Computed values

Compound  Symmetry  Case  Functional  Remark  Result  experimental value
CaIn2GeO6  #148  -  hybrid DFT (HSE06)  doubtful  orientationally averaged effective hole mass (harmonic average) 1.746 m_e  -
palmierite-type Ba3Nb2O8  R-3m  +0.5% biaxial strain in the (0001) plane  DFT (r2SCAN)  -  orientationally averaged effective hole mass (harmonic average) 1.782 m_e; elastic strain energy 0.129 meV per atom; average in-plane stress (tensile positive) 0.490 GPa  -
K5AgO2Se  P4/mmm  -  DFT-PBEsol  doubtful  orientationally averaged effective hole mass (harmonic average) 2.033 m_e  -
In2AlP3  #44  -  mBJ  -  orientationally averaged effective hole mass (harmonic average) 0.337 m_e  -
Cd5ZnSSe5  P3m1  -2% biaxial strain in the (0001) plane  GLLB-SC  -  orientationally averaged effective hole mass (harmonic average) 0.304 m_e  -
C10H8BrAs3O2  #11  -  DFT (LDA)  -  orientationally averaged effective hole mass (harmonic average) 1.374 m_e  -
Li2ThBi2  #164  -  DFT-PBEsol  -  orientationally averaged effective hole mass (harmonic average) 0.270 m_e; arithmetic mean of the Voigt and Reuss shear moduli 21.80 GPa; Young's modulus (Voigt–Reuss–Hill average) 55.21 GPa; second-order elastic constant C11 75.95 GPa; second-order elastic constant C12 21.17 GPa  -
C7H4Cl2O  #4  -1.5% biaxial strain in the (001) plane  rVV10  doubtful  orientationally averaged effective hole mass (harmonic average) 2.283 m_e  -
Ag2Se  #63  -  DFT-PBEsol  -  orientationally averaged effective hole mass (harmonic average) 0.263 m_e; arithmetic mean of the Voigt and Reuss shear moduli 9.66 GPa; Young's modulus (Voigt–Reuss–Hill average) 26.08 GPa; Poisson's ratio (Voigt–Reuss–Hill average) 0.350; polycrystalline P-wave velocity 2.359 km s⁻¹  Ag2Se (P212121): hole mass = 0.54 m_e
Ag3AsSe3  #161  +0.75% biaxial strain in the (0001) plane  DFT (r2SCAN)  -  orientationally averaged effective hole mass (harmonic average) 0.477 m_e  -
CO2  #62  at 1.5 GPa  r²SCAN+D3(BJ)  -  orientationally averaged effective hole mass (harmonic average) 3.296 m_e  -
ScZrTaO6  #163  on the lattice of ScTiTaO6  TPSS  -  orientationally averaged effective hole mass (harmonic average) 1.126 m_e  -
ordered In0.125Al0.875As0.875Sb0.125  #8  -  DFT (r2SCAN)  doubtful  orientationally averaged effective hole mass (harmonic average) 0.283 m_e  -
IrPTe  #14  -  DFT (LDA)  -  orientationally averaged effective hole mass (harmonic average) 0.349 m_e  -
BaBe2ZnB2O6F2  P-3  at 4 GPa  hybrid DFT (HSE06)  doubtful  orientationally averaged effective hole mass (harmonic average) 1.930 m_e  -
rhombohedral MoS2  -  +6.75% shear strain between [11-20] and [0001]  r²SCAN+D3(BJ)  -  orientationally averaged effective hole mass (harmonic average) 0.703 m_e; elastic strain energy 4.413 meV per atom; shearing stress 1.134 GPa  unstrained MoS2 (2H, P63/mmc): hole mass = 0.8 m_e (in the basal plane, 20 K, ARPES)
SrZrBiSbO8  Cm  -  WC  -  orientationally averaged effective hole mass (harmonic average) 2.597 m_e  -
ordered GaP0.4As0.2Sb0.4  #119  -3% biaxial strain in the (001) plane  DFT-PBEsol  doubtful: the gap is so narrow that the bands may be inverted  orientationally averaged effective hole mass (harmonic average) 0.084 m_e  -
KInMo2O8  #164  -  optB88-vdW  doubtful  orientationally averaged effective hole mass (harmonic average) 2.955 m_e  -
InS  #194  -  DFT (LDA)  -  orientationally averaged effective hole mass (harmonic average) 0.214 m_e  -
AsSI  #2  -  rVV10  -  orientationally averaged effective hole mass (harmonic average) 0.779 m_e  -
Ga4AlP3As2  Imm2  -  DFT (r2SCAN)  -  orientationally averaged effective hole mass (harmonic average) 0.308 m_e; arithmetic mean of the Voigt and Reuss shear moduli 52.63 GPa; Young's modulus (Voigt–Reuss–Hill average) 130.1 GPa; Poisson's ratio (Voigt–Reuss–Hill average) 0.236; empirically predicted hardness H_V 7.946 GPa  -
ordered Sb2S0.5Se1.5Te  #160  -  vdW-DF-cx  -  orientationally averaged effective hole mass (harmonic average) 0.697 m_e  -
ordered In0.2Al0.8P0.8Sb0.2  #160  +1% biaxial strain in the (0001) plane  DFT (r2SCAN)  -  orientationally averaged effective hole mass (harmonic average) 0.289 m_e; elastic strain energy 2.346 meV per atom; average in-plane stress (tensile positive) 1.618 GPa  -
LiCd2GaS4  I-4  -  MGGAC  -  orientationally averaged effective hole mass (harmonic average) 0.596 m_e  -
AuTlI4  #12  -  DFT (LDA)  doubtful: the gap is so narrow that the bands may be inverted  orientationally averaged effective hole mass (harmonic average) 1.416 m_e  -
SrLu2HfO6  #148  -  DFT (r2SCAN)  -  orientationally averaged effective hole mass (harmonic average) 3.257 m_e  -
CsLiZrF6  P312  -1.5% biaxial strain in the (0001) plane  SG4  -  orientationally averaged effective hole mass (harmonic average) 2.556 m_e  -
Sc6S2OSe6  #44  -  HLE16  doubtful  orientationally averaged effective hole mass (harmonic average) 7.222 m_e  -
C2H7ClN4O4Te  #2  -  rVV10  doubtful  orientationally averaged effective hole mass (harmonic average) 7.654 m_e  -
C6H4S4  #14  -  mTASK  -  orientationally averaged effective hole mass (harmonic average) 2.163 m_e  -
Zn3InAlS6  R3  -  DFT (LDA)  -  orientationally averaged effective hole mass (harmonic average) 0.690 m_e  -